Simulation summary

monoclinic Zn₂TeS [No. 8], Te on the S site, 2a position (0.92, 0, 0.28), optimal growth conditions for forming this defect | r2SCAN with HSE06 band edges | energy of formation for net charge 0 with the electron chemical potential at the VBM -0.07 eV
orthorhombic Sc₃WO₇ (1 1 0) surface [No. 20], top layer half a plane of O, then 2 O and 2 Sc, from the bulk band edges | r2SCAN+U | ionization potential 5.36 eV
tetragonal La₂O₂Te (lanthanum oxytelluride) [No. 139], La self-interstitial, in the growth limit that most favours this defect | r2SCAN with HSE06 band edges (remark: further charges may be stable) | energy of formation for net charge +3 with the electron chemical potential at the VBM 0.47 eV
rhombohedral Sr₂NBr (strontium nitride bromide) [No. 166], (10-11) surface, top layer half a plane of Br, then Sr, from the bulk band edges | r2SCAN | ionization potential 3.50 eV
Cu2CdGeSe3S [Cm], Al on Ge's site | r2SCAN with HSE06 band edges | (0/-) charge transition level above the VBM 0.04 eV | (0/-) charge transition level below the CBM 0.98 eV
Ba2Ag(PO4)2 [C2/m], (100) surface, ending in half a plane of Ag over O, from the bulk band edges | HSE06 | ionization potential 6.93 eV
tetragonal EuAu₂Si₂ (0 0 1) surface [No. 139], top layer 2 Au, then Si | r2SCAN | WF 4.20 eV
Sc0.75Ti0.25Te [P63/mmc], random alloy | r2SCAN+rVV10 | energy of mixing -4.7 meV/atom | symmetric Margules parameter W -0.051 eV per shared site | theoretical density 5.78 g/cc | excess volume over the linear Vegard interpolation between end members 1.0 %
haradaite (SrVSi₂O₇) | r2SCAN+U | average volume per atom 12.4 Å³ per atom; vs lab value: volume = 12.52 Å³/atom (diffraction)
orthorhombic BaZnGa₂Si (1 0 1) surface [No. 44], top layer half a plane of Ba, then Zn and, on the other side, top layer half a plane of Ba, then Ga | r2SCAN | average surface energy of the two slab faces 0.83 J/m^2 | tensile surface stress averaged over both faces and all in-plane directions 1.4 N/m
orthorhombic HfZrO₄ (HZO) [No. 65], F-for-O substitution, Wyckoff site 4g, x = 0.3, y = 0, z = 0, growth conditions minimizing the defect's E_form | r2SCAN with HSE06 band edges (remark: further charges may be stable) | energy of defect formation with the Fermi level at the gap centre -1.48 eV
orthorhombic BiSbSe₃ [No. 62], Se on the Bi site | r2SCAN+rVV10 with HSE06 band edges | (+/-) charge transition level above the VBM 0.54 eV | (+/-) charge transition level below the CBM 0.80 eV
monoclinic C₆H₅Br₃Se (0 1 0) surface [No. 15], top layer 2 H, then 2 H, 4 C, C₂H₂, C₂H₂ and 4 C | r2SCAN+rVV10 | E_surf 0.12 J/m^2
LaZnSbO [P4/nmm], (101) surface, ending in La over ZnO, from the bulk band edges | HSE06 | E_vac − E_CBM 2.31 eV
cubic Mg₃ZnSe₄ [No. 215], F-for-Se substitution, in the growth limit that most favours this defect | r2SCAN+rVV10 with HSE06 band edges (remark: further charges may be stable) | energy of formation for net charge +1 with the electron chemical potential at the VBM -0.37 eV | energy of formation for net charge 0 with the electron chemical potential at the VBM 2.37 eV | energy of formation for net charge -1 with the electron chemical potential at the VBM 4.97 eV
hexagonal Laves phase SmOs₂ (0001) surface, top layer Os, then Sm and, on the other side, top layer Sm, then 3 Os | r2SCAN | average surface energy of the two slab faces 1.99 J/m^2 | tensile surface stress averaged over both faces and all in-plane directions 0.8 N/m
cubic Zn₃BeTe₄ [No. 215], vacant Zn site | r2SCAN+rVV10 with HSE06 band edges (remark: further charges may be stable) | unpaired electron count at charge -1 1 | unpaired electron count at charge -2 0.00
monoclinic Ba(BF₄)₂ (barium tetrafluoroborate) [No. 12], (0 0 1) surface, top layer 2 F, then B | r2SCAN | surface relaxation Δz of the outer F atoms (relative to the slab center, outward positive) -0.27 Å
monoclinic Au₃SnP₇ (1 0 0) surface [No. 11], top layer Au₂Sn, then 2 P | r2SCAN | surface relaxation Δz of the outer Sn atoms (relative to the slab center, outward positive) 0.00 Å | surface relaxation Δz of the outer Au atoms (relative to the slab center, outward positive) -0.46 Å
orthorhombic ZnInCrS₄ (1 2 1) surface [No. 74], top layer half a plane of S, then half a plane of Cr, half a plane of S and S | r2SCAN | height of occupied surface states above the valence-band maximum (VBM) 0.64 eV | isotropic surface stress f (tensile positive) 0.5 N/m
triclinic Cd(CH₄N₂S)₂(SCN)₂·2H₂O [No. 2], S on the O site, μ_i fixed by the host's decomposition phases | r2SCAN+rVV10 with HSE06 band edges (remark: further charges may be stable) | energy of defect formation with the Fermi level at the gap centre 0.55 eV
BaGeF6 [R-3m], O on F's site | r2SCAN with HSE06 band edges | spectral width of the emission at T = 300 K (h⁺ capture, initial q = -1) 0.83 eV
β-gallium oxide [No. 12], O self-interstitial neighboring an O self-interstitial | r2SCAN (remark: O_i–O_i(-4) may not be converged) | (2-/4-) charge transition level above the VBM 2.92 eV
orthorhombic YAgSe₂ [No. 19], Ag self-interstitial, in the growth limit that most favours this defect | r2SCAN with HSE06 band edges | energy of defect formation with the Fermi level at the gap centre 0.67 eV
InAl4Sb5 [Imm2], Al vacancy, site 4d at 0 0.4 1.0, in the growth that favours it most | r2SCAN+rVV10 with HSE06 band edges (remark: further charges may be stable) | energy of formation for net charge +1 with the electron chemical potential at the VBM 1.70 eV | energy of formation for net charge 0 with the electron chemical potential at the VBM 2.30 eV | energy of formation for net charge -1 with the electron chemical potential at the VBM 2.85 eV | energy of formation for net charge -2 with the electron chemical potential at the VBM 3.49 eV | energy of formation for net charge -3 with the electron chemical potential at the VBM 4.18 eV
Ca5Sb2As2 [Cmce], (100) surface, ending in As over 2 Ca | r2SCAN+rVV10 | surface relaxation Δz of the outer As atoms (relative to the slab center, outward positive) -0.10 Å
monoclinic La₂Al₂Ge₃ (0 0 1) surface [No. 12], top layer La, then Ge | r2SCAN | WF 2.40 eV
tetragonal TaCo₄Ga₃ (1 0 1) surface [No. 139], top layer half a plane of Ga, then Co, Ga, Co and Ta | r2SCAN | sphere-integrated magnetic moment of the topmost cobalt atoms 1.54 μ_B
triclinic CeHf₃O₈ (0 1 0) surface [No. 2], top layer O, then O and O | r2SCAN | computed surface bandgap E_g 1.87 eV
monoclinic C₆H₄Cl₂CuN₂S [No. 11] | r2SCAN+rVV10 | geometric thickness of one layer (without vdW radii) 10.43 Å | relaxation strain of the exfoliated layer 0.0 % | bulk interlayer spacing 8.59 Å | distance of closest approach between atoms of different layers 2.48 Å
tetragonal La₂MgPt₄Si₃ (0 0 1) surface [No. 115], top layer MgSi, then Pt | r2SCAN | WF 3.12 eV
tetragonal TlCuSe (1 0 0) surface [No. 129], top layer half a plane of TlCuSe, then TlCuSe | r2SCAN+rVV10 | surface relaxation Δz of the outer Cu atoms (relative to the slab center, outward positive) -0.72 Å | surface relaxation Δz of the outer Se atoms (relative to the slab center, outward positive) 0.05 Å | surface relaxation Δz of the outer Tl atoms (relative to the slab center, outward positive) 0.49 Å